Simulation summary

LaYPt4Ga4 (space group P4mm), -1% biaxial strain in the (001) plane; DFT (r2SCAN); volume: 19 Å³ per atom
monoclinic aluminium niobate, -0.5% uniaxial strain along [001]; DFT (PBE) (remark: doubtful); hole mass (harmonic mean over directions): 2.916 m_e
Hf3Zr5N8 (space group P3m1); DFT (r2SCAN); volume: 12 Å³ per atom
HfTiO4 (hafnium titanate) (space group P2_1, No. 4); MACE-MPA-0 (machine-learned potential); formation energy: -3.4 eV per atom [measured: HfTiO4 (orthorhombic alpha-PbO2 type, disordered, Pbcn): formation enthalpy = -2034 kJ/mol (powder, 298 K, oxide-melt solution calorimetry with tabulated oxide enthalpies)]
Ga2AlAs2Sb (space group Imm2, No. 44), +0.75% uniaxial strain along [100]; DFT (r2SCAN); lattice constant a: 4.158 Å; lattice constant b: 4.131 Å; lattice constant c: 17.43 Å; density: 4.861 g/cm³; mean distance to the nearest neighbour: 2.508 Å; shortest distance from Sb to its first shell of neighbours: 2.613 Å
CaNi2O4 (space group I41/a), +3.6% biaxial strain in the (001) plane, other dimensions held; DFT (PBEsol); largest spin moment on one atom: 0.651 μB; energy relative to the unstrained cell: 19.12 meV/atom; mean in-plane stress, positive in tension: 7.586 GPa
Li2IrIn (space group F-43m, No. 216); PET-OMAD-S (machine-learned potential) (remark: without LO-TO splitting); highest zone-center phonon frequency: 385 cm⁻¹
NbMnC (space group Pnc2, No. 30), +3.6% uniaxial strain along [001], other dimensions held; DFT (PBEsol); density of states within about 0.4 eV of the Fermi level: 0.649 states/eV per atom; spin polarisation near the Fermi level: 16.44 %; largest spin moment on one atom: 1.795 μB; energy relative to the unstrained cell: 12.59 meV/atom; uniaxial stress, positive in tension: 10.23 GPa
wurtzite GaN (space group P63mc), +0.75% biaxial strain in the (0001) plane; GFN1-xTB (tight binding); energy relative to the unstrained cell: 0.971 meV/atom; mean in-plane stress, positive in tension: 1.580 GPa
CdMnO2 (space group P3m1, No. 156); PET-OMat-S (machine-learned potential); elastic constant C44: 23.14 GPa; Poisson's ratio (Hill average): 0.395; longitudinal speed of sound in a polycrystal: 4.911 km/s; transverse speed of sound in a polycrystal: 2.045 km/s; elastic Debye temperature: 275.3 K
Na2Al2SSe3 (space group P3m1, No. 156); hybrid DFT (HSE06); theoretical smallest direct gap: 0.705 eV
Ti3S2Se2Te2 (space group C2/m); rev-vdW-DF2; volume: 23 Å³ per atom
ScGe2TaO6 (space group Fm-3m, No. 225), at 16 GPa; PW91; volume: 12 Å³ per atom
CaPbTi2O6 (space group Pmm2); DFT (PBE); formation energy: -2.7 eV per atom
LuGaO3 (space group Cm, No. 8); SCAN (remark: doubtful); hole mass (harmonic mean over directions): 5.280 m_e
Mn3AlC (space group Pm-3m, No. 221), spins alternating (111) planes; rSCAN; net magnetic moment: 0.0 μB per atom [measured: Mn3AlC (Pm-3m): net moment = 0.72 μB/atom (extrapolated to 0 K, from the saturation magnetisation, on an induction-melted alloy)]
Nb4S6SeTe (space group P3m1, No. 156), on the lattice of Mo4S6SeTe; PBE+D3(BJ) (remark: doubtful); density of states within about 0.4 eV of the Fermi level: 0.722 states/eV per atom
W2PtGe5 (space group P4/mmm); PET-OMat-S (machine-learned potential); volume: 16 Å³ per atom
TaNb3C3 (space group R3m, No. 160), +1.5% biaxial strain in the (0001) plane, other dimensions held; DFT (PBE); density of states within about 0.2 eV of the Fermi level: 0.364 states/eV per atom; energy relative to the unstrained cell: 10.66 meV/atom; mean in-plane stress, positive in tension: 8.783 GPa
β-AgI (space group P63mc); DFT (PBEsol); volume: 33 Å³ per atom [measured: volume = 34.03 Å³/atom (diffraction)]
CaSrTi2O6 (space group P4mm); DFT (PBEsol); density: 4.547 g/cm³; mean distance to the nearest neighbour: 2.032 Å; lattice constant a: 3.861 Å; lattice constant c: 7.824 Å; mean distance from the Ca site to its 12 nearest neighbours: 2.730 Å
Co4Hf4Si7 (space group I4/mmm, No. 139), +1% uniaxial strain along [001]; DFT (PBEsol); mean transverse strain: -0.189 %
Ca2AlTaO6 (space group P4/mmm, No. 123); DFT (PBE); hole mass (harmonic mean over directions): 1.240 m_e; shear modulus (Hill average): 101.9 GPa; Young's modulus (Hill average): 256.1 GPa; elastic constant C11: 373.6 GPa; elastic constant C12: 88.49 GPa
Cu2TaNbO6 (space group R3, No. 146), at 6 GPa; DFT (PBEsol); volume: 11 Å³ per atom
InTe (indium monotelluride) (space group Pnnm, No. 58); PET-MAD-S 1.6 (machine-learned potential) (remark: doubtful: it relaxed to a cell whose proportions differ from the given one's by over 8%); volume: 33 Å³ per atom [measured: InTe (Fm-3m): volume = 29.22 Å³/atom (diffraction)]
NaScHfTiO6 (space group F-43m, No. 216); AM05; theoretical band gap: 1.2 eV
CaRuO3 (space group Cmcm); DFT-LDA; density of states within about 0.2 eV of the Fermi level: 0.722 states/eV per atom
Ba2PbHfO6 (space group P4/mmm, No. 123); MACE-MPA-0 (machine-learned potential); formation energy: -2.7 eV per atom
MgZn2-type CaCd2; DFT (PBEsol); bulk modulus: 48 GPa
CdF2, sheet; PET-OMAD-S (machine-learned potential); mean in-plane Young's modulus of the sheet: 39.15 N/m
TlHg3O2 (space group Pmma); MACE-MPA-0 (machine-learned potential) (remark: doubtful: it relaxed to a cell whose proportions differ from the given one's by over 8%; without LO-TO splitting); highest zone-center phonon frequency: 509 cm⁻¹
H2ZnSO5 (space group P-1, No. 2), -2.4% biaxial strain in the (100) plane; DFT (r2SCAN); volume: 9 Å³ per atom [measured: unstrained H2ZnSO5 (C2/c): volume = 9.83 Å³/atom (diffraction)]